DFT (PBEsol) run on Hf2Mo2C3 (space group R-3m) finished: cell volume per atom = 12.4 Å³/atom
DFT (r2SCAN) run on Ir2Co (space group C2/m, #12) finished: cell volume per atom = 13.3 Å³/atom
PET-OMat-S (machine-learned potential) run on Sc2TiAs3 (space group I4/mmm, #139) finished: cell volume per atom = 19.5 Å³/atom
DFT (r2SCAN) run on ZrIr (space group Pmma, #51) finished: cell volume per atom = 17.9 Å³/atom [experiment: ZrIr (Pm-3m): volume 18.26 Å³/atom (diffraction)]
HSE03 run on Ru3Co (space group Imm2) finished: cell volume per atom = 13.0 Å³/atom
r2SCAN+rVV10 run on Zr2FeSi2 (space group C2/m) finished: cell volume per atom = 15.9 Å³/atom
DFT (r2SCAN) run on Ti2TaVGe2 (space group Immm, #71) finished: cell volume per atom = 15.9 Å³/atom
DFT (r2SCAN) run on K2Li4SbAs (space group Pmm2), +0.75% biaxial strain in the (001) plane finished: cell volume per atom = 25.6 Å³/atom